Calculated properties

We ran vdW-DF2 on the (001) surface of YAgSnTe3 (P21/m) (9.4 Å film) and found that its valence band maximum below the vacuum level is 5.46 eV.

When the (100) surface of BaNb2O6 (Pbam) (9.1 Å film) is calculated with DFT (r2SCAN), the calculated E_g is 2.73 eV. As measured, bulk BaNb2O6 (C2221) has a band gap of 3.84 eV (powder, diffuse reflectance).

When the (100) facet of strontium copper gallium nitride (SrCuGaN) (P4/nmm) (7.5 Å slab) is calculated with DFT-PBEsol, the specific surface energy is 1.01 J/m².

When a neutral missing polonium atom in La1 Po1 (Fm-3m) (32-atom supercell, Po-rich conditions) is calculated with DFT (r2SCAN), the E_f is 3.81 eV.

When zirconium cobalt silicide (Zr2Co3Si4) (Cmce) is calculated with r2SCAN+rVV10, the calculated E_g is 0.00 eV.

When sodium lithium tungsten oxide (Na3LiWO5) (P-1) is calculated with WC (remark: doubtful: it includes the strain energy of another functional's geometry), the E_f is -2.06 eV atom⁻¹.

We ran DFT (LDA) on a neutral B interstitial in LiBa3Ta2O9 (P-3m1) (30-atom cell) and found that its electronic density of states near the Fermi level (within about 0.4 eV) is 0.139 states/eV per atom.

We ran rVV10 on substitutional niobium on the silicon site in Heusler MnCo2Si (substitution level 1/8) (remark: doubtful: it includes the strain energy of another functional's geometry) and found that its energy of substitution is 1.69 eV.